Computed values

ordered W0.8Mo0.2N (Amm2, #38) ([010] axis strained uniaxially by +2%) was studied in CHGNet 0.3.0 (machine-learned potential), where its energy relative to the unstrained cell equals 2.808 meV/atom and its uniaxial stress, positive in tension equals 4.255 GPa.

Within WC, delta-AuSn (P6_3/mmc, #194) is found to have a density of states within about 0.2 eV of the Fermi level of 0.326 states/eV per atom and a mean Fermi velocity of 11.45 10⁵ m/s.

ordered AlSe0.75S0.25 (P3m1, #156) was studied in PBE+D3(BJ), where its elastic constant C13 equals 9.68 GPa, its elastic constant C33 equals 37.43 GPa and its elastic constant C44 equals 8.56 GPa.

B2 W0.5Mo0.5 (Pm-3m, #221) ([111] axis strained uniaxially by -3%) was studied in PBEsol, where its density of states within about 0.2 eV of the Fermi level equals 0.530 states/eV per atom, its energy relative to the unstrained cell equals 16.69 meV/atom and its uniaxial stress, positive in tension equals -11.90 GPa.

MoRu3 (P-6m2, #187) ([11-20] axis strained uniaxially by -1.5%) was studied in PBE, where its lattice constant c equals 8.761 Å, its density equals 11.72 g/cm³, its mean distance to the nearest neighbour equals 2.669 Å, its shortest distance from Mo to its first shell of neighbours equals 2.702 Å, its longest distance from Mo to its first shell of neighbours equals 2.745 Å and its mean transverse strain equals 0.433 %.

Within LDA, Cd2Bi (P6/mmm, #191) (at the lattice parameters of In2Bi) (remark: doubtful) is found to have a density of states within about 0.2 eV of the Fermi level of 0.589 states/eV per atom.

Within rev-vdW-DF2, MnSTe (P-6m2, #187) (at the lattice parameters of ReSTe) is found to have a mean distance to the nearest neighbour of 2.474 Å and a mean distance from the Mn site to its 6 nearest neighbours of 2.474 Å.

SnPtTe4 (P2/m, #10) ([010] axis strained uniaxially by -2%) was studied in PBE+D3(BJ), where its longest distance from Sn to its first shell of neighbours equals 2.981 Å and its mean transverse strain equals 0.712 %.

Within PBEsol, LiCdB2 (P-6m2, #187) (P = 6 GPa) is found to have a calculated band gap of 0.00 eV.

Within PBE, SrZrO3 (Imma, #74) is found to have a calculated smallest direct gap of 3.697 eV.

CoNi7Si4 (P-3m1) (at 5 GPa) was studied in PBE, where its change in volume equals -2.303 %.

As measured, unstrained InS (Pnnm) has a volume of 23.29 Å³/atom (diffraction). Within LDA, InS (P-6m2, #187) (biaxial ε∥ = -1.5%, (0001) plane) is found to have a volume of 24.5 Å³ per atom.

Within PBE, Mn6InSb (P-6m2, #187) (spin-restricted) is found to have a volume of 13.4 Å³ per atom.

When SrTiO3 (Pm-3m) is measured, the electron mass is 1.5 mₑ (a cyclotron mass, at a low temperature, by quantum oscillations, on electron-doped single crystals). Within PBEsol, SrTiO3 (R3m, #160) (at the lattice parameters of BaTiO3) is found to have a mean electron effective mass of 1.43 electron masses.

AgInCl4 (C2/m, #12) was studied in PET-OMAD-S+D3(BJ) (machine-learned potential), where its bulk modulus equals 23 GPa.

In the lab, ZrN (Fm-3m) shows a volume of 11.99 Å³/atom (diffraction). ZrN (P6_3/mmc, #194) was studied in r²SCAN, where its volume equals 12.1 Å³ per atom.